Simulation summary

| crystal | symmetry | functional | remark | formation energy [eV atom⁻¹] | measured |
|---|---|---|---|---|---|
| Al$_3$AuCa$_3$Si$_2$ | No. 189 | MACE-MPA-0 (machine-learned potential) | - | -0.53 | - |
| WSnCu$_6$Se$_4$S$_4$ | No. 44 | PET-MAD-S 1.6 (machine-learned potential) | - | -0.44 | - |
| InSc$_6$N$_7$ | No. 148 | PET-OMat-S (machine-learned potential) | - | -1.64 | - |
| LiCdAlS3 | Cm | PBEsol | - | -1.05 | - |
| Mg3ZnO4 | C2/m | TM | - | -2.49 | - |
| Au$_2$Pt$_4$CdMg$_5$ | No. 139 | MS0 | - | -0.72 | - |
| NbTaAsP | No. 44 | HSE06 | doubtful: it includes the strain energy of another functional's geometry | -0.97 | - |
| GaMnTi | No. 107 | PET-OMat-S (machine-learned potential) | - | -0.36 | - |
| InAl3P3As | R3m | HSE06 | doubtful: it includes the strain energy of another functional's geometry | -0.59 | - |
| W3Ge2Si4 | C222 | HSE06 | - | -0.13 | - |
| MgPbSn<sub>2</sub>Te<sub>4</sub> | P2/m, #10 | HSE06 | - | -0.47 | - |
| GaYN$_2$ | No. 10 | r2SCAN | - | -0.93 | - |
| TiMo$_3$C$_2$Ge$_2$ | No. 156 | r2SCAN | - | -0.33 | - |
| LaFBrI | No. 160 | SevenNet-l3i5+D3(BJ) (machine-learned potential) | - | -2.83 | - |
| CdZn$_3$Mg$_6$ | No. 8 | PET-MAD-S 1.6 (machine-learned potential) | - | -0.06 | - |
| Ti2MoAl | Fm-3m | r2SCAN | - | -0.36 | - |
| AlGaCu$_2$Te$_4$ | No. 82 | r2SCAN | - | -0.39 | - |
| RbAgBr2 | P4/nmm | mBEEF | - | -1.27 | - |
| Hf$_4$Ge$_4$SeS$_3$ | No. 107 | r2SCAN | - | -1.16 | - |
| PdZr$_6$Si$_2$ | No. 189 | HSE06 | - | -0.65 | - |
| Ni$_8$W | No. 139 | r2SCAN | - | -0.01 | - |
| Ru$_4$TaCN$_4$ | No. 156 | rSCAN | doubtful: it includes the strain energy of another functional's geometry | 0.28 | - |
| Sc$_2$Y | No. 166 | PBEsol | - | 0.03 | - |
| AuPt | No. 164 | PET-OMAD-S (machine-learned potential) | - | 0.05 | - |
| ScLiTe$_2$ | No. 156 | PET-OMat-S (machine-learned potential) | - | -1.17 | - |
| GaKGeSeS$_3$ | No. 1 | PBEsol | - | -0.71 | - |
| In$_3$PtBa | No. 107 | r²SCAN+D3(BJ) | - | -0.68 | - |
| AuAg$_3$Se$_2$ | No. 155 | r2SCAN | - | -0.09 | AuAg3Se2 (I4132): formation enthalpy -77 kJ/mol (at 298 K, by galvanic cell measurements) |
| CuIn2AsTe2 | I-4m2 | LDA | - | -0.21 | - |
| LiCu2BiS4 | I-42m | PBEsol | - | -0.41 | - |
| CsKS2 | Imm2 | r2SCAN | - | -1.09 | - |
| Al$_2$GaCu | No. 63 | r²SCAN+rVV10 | - | -0.02 | - |